First-principles data

| Compound | Symmetry | Functional | Volume [Å³/atom] | observed |
|---|---|---|---|---|
| Ca$_3$CdSe$_4$ | Pm$\bar{3}$m | r²SCAN+rVV10 | 25 | - |
| YPd$_3$Bi$_3$ | Cmcm | r²SCAN+rVV10 | 22 | - |
| Pt$_2$IrO$_6$ | P4$_2$/mnm | r2SCAN | 11 | - |
| Nb2VO7 | P21 | r²SCAN+U+rVV10 | 12 | - |
| spinel ZnSc$_2$Se$_4$ | - | r²SCAN+rVV10 | 23 | - |
| SrV$_4$O$_{10}$ | P$\bar{1}$ | r²SCAN+U | 13 | - |
| TiTcO4 | P-421m | r²SCAN+U | 11 | - |
| KFeO$_2$ | Cc | r2SCAN | 20 | KFeO2 (Pbca): volume = 15.55 Å³/atom (diffraction) |
| In3AlBi4 | I-42m | r²SCAN+rVV10 | 36 | - |
| Ag2 O5 Ru1 Sc1 | #62 | r2SCAN | 13 | - |
| Cd$_4$TeSe$_3$ | Pmm2 | r²SCAN+rVV10 | 30 | - |
| Na$_2$CrMoO$_4$ | P2/m | r²SCAN+U | 11 | - |